Crystal  Space group  System  experimental value  Functional  Volume per atom [Å³ per atom]
rhombohedral BaTiO3  R3m  uniaxial strain ε = +0.75% along [11-20]  unstrained BaTiO3 (R3m): volume 12.84 Å³/atom (diffraction)  DFT (PBEsol)  12.7
BaAu2TiTe4  I222  -  -  hybrid DFT (HSE06)  34.1
YAl2Si2  C2/m  -  YAl2Si2 (P-3m1): volume 20.06 Å³/atom (diffraction)  DFT (PBEsol)  17.7
ordered Mg0.5Hg0.5Se0.75Te0.25  R3m  (11-20) in-plane biaxial strain of +1%  -  DFT (r2SCAN)  29.9
MgGeN2  R-3m  uniaxial strain ε = -1% along [11-20]  -  DFT (PBEsol)  9.4
CO2  P42/mnm  under an applied pressure of 2 GPa  CO2 (Pa-3) at ambient pressure: volume 14.82 Å³/atom (150 K, diffraction)  DFT-LDA  11.0
ordered Ta0.5Nb0.5P  Pmm2  (010) in-plane biaxial strain of -0.75%  -  DFT (r2SCAN)  15.7
ZnInAsSe  R3m  (0001) in-plane biaxial strain of +0.5%  -  PBEsol+D3  25.5
Sc3NiPt2  P-3m1  -  -  DFT-LDA  16.2
LaRu2Si2B  P4/mmm  -  -  HISS  15.3
TiMoC2  R3m  -  -  r2SCAN+rVV10  10.2
SrYAu2Zn2  P-3m1  -  -  DFT (PBEsol)  22.2
WMo3  C2/m  -  -  PET-OMat-S (machine-learned potential)  15.9
InGa5Te3Se3  Cm  uniaxial strain ε = -1% along [010]  -  PET-OMAD-S+D3(BJ) (machine-learned potential)  25.7
Zn4Hg3S6Se  R3m  under an applied pressure of 1 GPa  -  r2SCAN+rVV10  21.9
BSiPN4  R3  (10-10) in-plane biaxial strain of +3%  -  DFT (r2SCAN)  12.3